HfZrTi$_{2}$Si$_{4}$ [Pmm2, No. 25]
functional: DFT-PBEsol
V/N: 16.0 Å^3/atom

KH [Fm-3m, No. 225]
functional: DFT-PBEsol
V/N: 22.0 Å^3/atom
observed: volume = 23.15 Å³/atom (diffraction)

Ge-I
functional: MACE-MPA-0 (machine-learned potential)
V/N: 23.4 Å^3/atom
observed: volume = 22.64 Å³/atom (298 K, diffraction)

NiO [Fm-3m]
functional: DFT-PBEsol
remark: not the ground state
V/N: 8.6 Å^3/atom
observed: volume = 9.12 Å³/atom (diffraction)

Hf$_{3}$SiO$_{8}$ [P2/m, No. 10]
functional: PET-OMat-S+D3(BJ) (machine-learned potential)
V/N: 11.4 Å^3/atom

ZnCTe2 [R3m]
functional: DFT (LDA)
V/N: 21.0 Å^3/atom

PbHfO$_{3}$ [I4/m, No. 87]
functional: r²SCAN+rVV10
V/N: 16.5 Å^3/atom
observed: PbHfO3 (Pbam): volume = 13.97 Å³/atom (diffraction)

Zn$_{2}$FeSi [Fm-3m, No. 225], pressurized to 12 GPa
functional: DFT-PBE
V/N: 12.3 Å^3/atom

rock-salt InN [Fm-3m, No. 225], pressurized to 10 GPa
functional: SevenNet-0 (machine-learned potential)
V/N: 12.4 Å^3/atom
observed: InN (P63mc) at ambient pressure: volume = 15.39 Å³/atom (diffraction)

SnGeSi$_{4}$N$_{8}$ [Pm, No. 6], biaxially strained by +2.4% in the (001) plane
functional: DFT-PBE
V/N: 12.2 Å^3/atom

Pb$_{2}$STe [Pmm2, No. 25], biaxially strained by +1.5% in the (100) plane
functional: DFT-PBEsol
V/N: 31.1 Å^3/atom

TaP [I4$_{1}$md, No. 109]
functional: PET-MAD-S 1.6 (machine-learned potential)
V/N: 15.7 Å^3/atom

Sn$_{2}$SeTe [R-3m, No. 166]
functional: DFT-PBEsol
V/N: 29.3 Å^3/atom

Cu$_{2}$CoSnSe$_{4}$ [Fmm2, No. 42]
functional: DFT (LDA)
V/N: 21.0 Å^3/atom
observed: Cu2CoSnSe4 (I-42m): volume = 22.72 Å³/atom (diffraction)

TiMoRu$_{2}$ [P4/mmm, No. 123]
functional: DFT-r2SCAN
V/N: 14.6 Å^3/atom

InAlP$_{2}$ [Pmn2$_{1}$, No. 31]
functional: SevenNet-l3i5+D3(BJ) (machine-learned potential)
V/N: 22.8 Å^3/atom

Zn$_{2}$SSe [P-4m2, No. 115], biaxially strained by +1.5% in the (001) plane
functional: DFT-r2SCAN
V/N: 21.3 Å^3/atom

CdPbSeTe [P3m1, No. 156]
functional: MACE-MPA-0+D3(BJ) (machine-learned potential)
V/N: 37.5 Å^3/atom

CrMnSe$_{2}$ [P-3m1, No. 164], pressurized to 5 GPa
functional: MACE-MPA-0 (machine-learned potential)
remark: not the ground state
V/N: 18.0 Å^3/atom

KAu$_{5}$ [P6/mmm, No. 191]
functional: SCAN
V/N: 21.2 Å^3/atom
observed: volume = 20.75 Å³/atom (diffraction)

Heusler Ni$_{2}$ZnGe, pressurized to 3 GPa
functional: DFT-r2SCAN
V/N: 11.6 Å^3/atom

LiAgH$_{2}$ [Pmn2$_{1}$, No. 31]
functional: DFT-PBEsol
V/N: 10.2 Å^3/atom

SnSi$_{3}$ [C2, No. 5]
functional: GFN1-xTB (tight binding)
V/N: 20.5 Å^3/atom

TlBiS$_{2}$ [R-3m, No. 166]
functional: DFT-r2SCAN
V/N: 27.3 Å^3/atom
observed: volume = 26.59 Å³/atom (295 K, diffraction)